SiO$_{2}$, slab cut parallel to the (110) plane, approx. thickness 12 Å, Se instead of the outermost O | r²SCAN | ionization potential: 6.87 eV
3C-SiC, (110) facet, 6.2 Å thick hydrogen-passivated film | GGA-PBE | ionization potential: 5.17 eV
rhombohedral ordered Hg$_{0.8}$Zn$_{0.2}$Se in R3m, (11$\bar{2}$0) facet, 8.5 Å thick film | LAK | ionization potential: 5.59 eV
ScCu2InO4 in C2/m, (010) surface, 8.1 Å film | PBEsol+U | ionization potential: 4.55 eV
orthorhombic ordered Mg$_{0.2}$Cd$_{0.2}$Zn$_{0.6}$Se in Imm2, (100) facet, 8.2 Å thick film | HSEsol | ionization potential: 6.39 eV
hexagonal diamond Si, (10$\bar{1}$0) facet, 6.7 Å thick hydrogen-passivated film | PBE0@PBE (remark: doubtful: differences from other cells or methods may come from unequal k-meshes, smearings or other settings) | ionization potential: 5.44 eV
In3Se2S in Cm, sheet, 2 layers | PBE+D3(BJ) | ionization potential: 5.77 eV
monoclinic ordered Sb$_{2}$Se$_{1.5}$S$_{1.5}$ in P2/m, ultrathin sheet, thickness of 2 layers | PBEsol+D3(BJ) | ionization potential: 5.40 eV
monoclinic ordered Sc$_{0.5}$Al$_{0.5}$N in C2/m, (010) facet, 4.5 Å thick film | LAK | ionization potential: 3.93 eV
monoclinic Al$_{2}$Se$_{3}$ in Cc, (010) facet, 10.0 Å thick film | r²SCAN | ionization potential: 6.20 eV
tetragonal TaAs in I4$_{1}$md, (100) facet, 3.5 Å thick film | GGA-PBEsol | ionization potential: 4.98 eV
GeAsSe, neutral As$_\text{Ge}$ center (site 1 of 2) in a sheet, supercell size: 24 atoms | GGA-PBEsol | ionization potential: 4.36 eV
wurtzite CdS in P6$_{3}$mc, (11$\bar{2}$0) facet, 6.2 Å thick film | GGA-PBE | ionization potential: 6.06 eV [experiment: CdS (P63mc): ionisation energy 7.26 eV (photoemission)]
beta-Si3N4 in P63/m, (0001) surface, 4.4 Å film | LDA | ionization potential: 6.03 eV
TiO$_{2}$(B) in C2/m, (100) facet, 11.8 Å thick film | GGA-PBE | ionization potential: 7.51 eV [experiment: TiO2 (phase not stated): ionisation energy 7.3 eV]
W2S3Se in Pmn21, sheet, 2 layers | r²SCAN+rVV10 (remark: doubtful) | ionization potential: 5.73 eV